optB88-vdW+U gives ZrCuSiAs-type LaZnAsO (#129) an average volume per atom of 19.1 Å³/atom.
TM predicts that BaZrO3 (#167) has an average volume per atom of 14.9 Å³/atom. Experiment gives BaZrO3 (Pm-3m) a volume of 14.73 Å³/atom (diffraction).
r2SCAN meta-GGA gives VTa4NbC6 (#156) an average volume per atom of 10.8 Å³/atom.
r2SCAN+SOC gives AuSnSb (P3m1) (at 1.5 GPa) an average volume per atom of 24.3 Å³/atom.
DFT (PBEsol) predicts that Mg2CdIr9 (#44) has an average volume per atom of 14.5 Å³/atom.
PET-OMat-S (machine-learned potential) predicts that RbTlPdF3Br (#6) (under biaxial strain of +2% in the (001) plane) has an average volume per atom of 24.9 Å³/atom.
DFT (PBEsol) gives SnGe6C (Cm) an average volume per atom of 20.8 Å³/atom.
r2SCAN meta-GGA gives K2HfTeO6 (Fm-3m) (-2.4% uniaxial strain along [001]) an average volume per atom of 12.6 Å³/atom.